{"formula": "TaCoNiCu", "sg": "Pmmm", "xc": "HSE12", "remark": "doubtful: a missing or small moment may come from starting with too little spin, or none; without LO-TO splitting", "highest phonon wavenumber at q = 0 (without LO–TO splitting) [cm^-1]": 245}
{"formula": "GeS2", "sg": "Fdd2", "xc": "HSE12s", "calculated band gap [eV]": 3.68, "lab value": "GeS2 (phase not stated): band gap 3.4 eV"}
{"formula": "Mg2LaTaO6", "sg": "R-3", "xc": "HSE", "lowest Γ-point phonon frequency excluding acoustic modes (imaginary reported as negative) [cm^-1]": 77.92}
{"formula": "orthorhombic perovskite LaInO3", "case": "-2.25% uniaxial strain along [100]", "xc": "GGA-PBEsol", "ε(0)": 26.8, "lab value": "unstrained LaInO3 (orthorhombic perovskite, Pnma): static permittivity 23.7 (single crystal)"}
{"formula": "TaVGa", "sg": "Imma", "case": "-0.5% biaxial strain in the (100) plane", "xc": "GGA-PBEsol", "DOS within ~0.2 eV of E_F [states/eV per atom]": 0.725, "E(ε) − E(0) [meV/atom]": 0.823, "average in-plane stress (tensile positive) [GPa]": -1.706}
{"formula": "AgSr2Br5", "sg": "C2/c", "xc": "GGA-PBEsol", "remark": "doubtful", "directional harmonic mean hole mass ⟨1/m_h*⟩⁻¹ [m₀]": 0.849}
{"formula": "Sr2ZnO2Br2", "sg": "C2/m", "case": "-0.5% biaxial strain in the (100) plane", "xc": "GGA-PBEsol", "calculated direct band gap [eV]": 3.756}
{"formula": "1T-PdSe2", "sg": "P-3m1", "case": "+2.25% shear strain between [0001] and [1-100]", "xc": "DFT-LDA", "lowest Γ-point phonon frequency excluding acoustic modes (imaginary reported as negative) [cm^-1]": 118.8}
{"formula": "ordered InSb0.5As0.5", "sg": "P-4m2", "xc": "r2SCAN+D3(BJ)", "average volume per atom [Å3/atom]": 31.3}
{"formula": "PtPdGeSi", "sg": "Pmn21", "xc": "OFR2", "DOS within ~0.2 eV of E_F [states/eV per atom]": 0.254}
{"formula": "Rb2PdAsP", "sg": "P21/m", "case": "+2.4% biaxial strain in the (001) plane, other dimensions held", "xc": "GGA-PBEsol", "remark": "doubtful", "ε(0)": 13.6}
{"formula": "Na5LiO6", "sg": "Cm", "xc": "r²SCAN", "maximum zone-centre vibrational frequency of the computational cell [cm^-1]": 861.4}